Calculated properties

| Crystal | Symmetry | lab value | Functional | Result |
|---|---|---|---|---|
| TiCo7 | Fm-3m | - | r²SCAN | formation energy -0.05 eV/atom |
| NbSbO4 | P21/c | NbSbO4 (Pna21): band gap 3.1 eV (powder, diffuse reflectance); NbSbO4 (stibiocolumbite, Pna21): density 5.68 g/cm³ (calculated from unit cell, X-ray) | HSE | computed least direct gap 3.59 eV; density 5.63 g/cm³; energy above competing phases -16 meV/atom |
| orthorhombic Sr₂CaH₆ | Pnma | - | r²SCAN | volume 13.8 Å³/atom |
| SiS2 | P42/nmc | SiS2 (orthorhombic, Ibam): density 2.02 g/cm³ | vdW-DF-cx | density 2.47 g/cm³; energy above competing phases 44 meV/atom |